Calculated properties

TaWS₈ (space group P422) by DFT (r2SCAN) -> formation enthalpy -0.5 eV per atom
bismuth telluride, 2D sheet by HSE06@PBE -> EA 4.2 eV
NiTaN₂ (space group P6̄m2) by PET-OMat-S (machine-learned potential) -> average volume per atom 10 A^3/atom
chromium vanadate (space group P4̄2₁m), under biaxial strain of -2.4% in the (100) plane by DFT-PBE -> average volume per atom 10 A^3/atom; vs experimental value: unstrained CrVO4 (Cmcm): volume 11.38 Å³/atom (diffraction)
VMnB₄ (space group Pmmm), under biaxial strain of +1.2% in the (100) plane by MACE-MPA-0 (machine-learned potential) -> average volume per atom 8 A^3/atom
YGaN₂ (space group P4/mmm) by LDA (VWN) -> calculated band-gap energy 0.0 eV
ordered Ta₀.₄Nb₀.₆N (space group Amm2) by PET-OMAD-S (machine-learned potential) -> formation enthalpy -1.4 eV per atom
CsKAgLaCl₆ (space group F4̄3m) by DFT (r2SCAN) -> average volume per atom 33 A^3/atom
ordered W₀.₅Mo₀.₅SSe (space group Pm), under biaxial strain of +2% in the (001) plane by rev-vdW-DF2 (remark: doubtful: it includes the strain energy of another functional's geometry) -> strain energy per atom 0.697 meV/atom
HfO2 (space group Pbca), at 8 GPa by DFT-PBE -> density 10.26 g/cc, ⟨dNN⟩ 2.081 Å, closest interatomic contact involving hafnium 2.040 Å; vs experimental value: HfO2 (phase not stated) at ambient pressure: density 10.2 g/cm³
ordered BiTe₀.₅Se₀.₅ (space group P3m1), under biaxial strain of +0.75% in the (0001) plane by PBE+D3(BJ) -> strain energy per atom 0.672 meV/atom, direction-averaged in-plane stress σip (positive for tension) 0.516 GPa
ZrAl₅C₆ (space group C2/m) by MACE-MPA-0 (machine-learned potential) -> bulk modulus B 163 GPa
AgCuAl₃ (space group R3m) by EAM (force field) -> bulk modulus B 101 GPa
ordered ZrGe₀.₂₅Si₁.₇₅ (space group C2) by PET-OMat-S (machine-learned potential) (remark: without LO-TO splitting) -> highest-frequency Γ mode without LO–TO splitting 341 cm-1
ordered ZnSe₀.₇₅Te₀.₂₅ (space group Cm) by HSE06@PBE -> calculated lowest direct band-gap energy E_dir 1.871 eV
ordered Al₀.₅Ga₀.₅N (space group P3m1) by SCAN -> average volume per atom 11 A^3/atom
NaYSi₂O₆ (space group P4/mmm), external pressure of 4 GPa by DFT-PBEsol -> bulk modulus B 255 GPa
Mn₂Fe₂Co (space group Cm), under biaxial strain of +1.2% in the (001) plane by MEAM (force field) -> strain energy per atom 1.911 meV/atom, direction-averaged in-plane stress σip (positive for tension) 2.067 GPa
Mg₂ZnO₃ (space group P3̄m1), +2% uniaxial strain parallel to [0001] by DFT-PBE -> lattice constant a 3.017 Å, lattice parameter c 7.542 Å, density 4.524 g/cc, ⟨dNN⟩ 2.136 Å, minimum first-shell coordination distance d_min of Zn 2.179 Å, first-shell Zn bond distance (max.) 2.179 Å
GaB4N5 (space group R3m), +1% biaxial strain in the (10-10) plane by DFT (r2SCAN) -> electron band mass 0.50 mₑ
Al3PAs2 (space group P3m1), +1% biaxial strain in the (0001) plane by GFN1-xTB (tight binding) -> strain energy per atom 1.843 meV/atom, direction-averaged in-plane stress σip (positive for tension) 1.346 GPa
Mo₃ReSe₈ (space group Pmm2) by r²SCAN+rVV10 -> electronic DOS in a window of about ±0.4 eV centered on the Fermi energy 0.221 states/eV per atom
SnSSe (space group C2), I212121-type ordering by hybrid DFT (HSE06) -> calculated band-gap energy 2.6 eV; vs experimental value: SnSSe (alloy, P-3m1): band gap 1.59 eV (nanostructure, diffuse reflectance)
ScInAl₂O₆ (space group P3̄m1), -1% uniaxial strain parallel to [112̄0] by DFT-PBE -> calculated lowest direct band-gap energy E_dir 3.183 eV
ordered Ga₀.₇₅Al₀.₂₅Sb (space group R3m) by DFT (LDA) (remark: doubtful: the gap is so narrow that the bands may be inverted) -> electron band mass 0.02 mₑ
BaZnBiF (space group P4/nmm) by DFT-PBE -> density 6.936 g/cc, ⟨dNN⟩ 2.777 Å, lattice constant a 4.568 Å, lattice parameter c 9.882 Å, mean distance between the bismuth site and the 4 closest atoms 2.857 Å
thallium arsenic selenide (space group R3m), under biaxial strain of +2% in the (101̄0) plane by DFT-PBE (remark: doubtful) -> average electronic part of the relative permittivity 10.09, mean long-wavelength refractive index 3.177; vs experimental value: unstrained Tl3AsSe3 (R3m): refractive index 3.15 (single crystal, at 3390 nm, light polarised perpendicular to [100])
Nb₃VC₃Si (space group P3m1), -3% uniaxial strain parallel to [11̄00] by DFT (r2SCAN) -> electronic DOS in a window of about ±0.4 eV centered on the Fermi energy 0.479 states/eV per atom, strain energy per atom 10.03 meV/atom, uniaxial stress σ (positive in tension) -8.969 GPa
MgLa₂ZrO₆ (space group P2₁/c) by MACE-MPA-0 (machine-learned potential) (remark: without LO-TO splitting) -> highest-frequency Γ mode without LO–TO splitting 641 cm-1
antifluorite lithium telluride by HSE06@PBE -> calculated band-gap energy 3.2 eV
Nb2ZrMoO8 (space group Pmm2), +3% uniaxial strain along [010] by DFT-PBEsol (remark: doubtful: the cells may be in different spin or electronic states, so their differences needn't come from the stated change) -> magnetic moment per atom 0.1 μ_B/atom
H2TaNbO6 (space group R3) by DFT (LDA) -> electron band mass 0.70 mₑ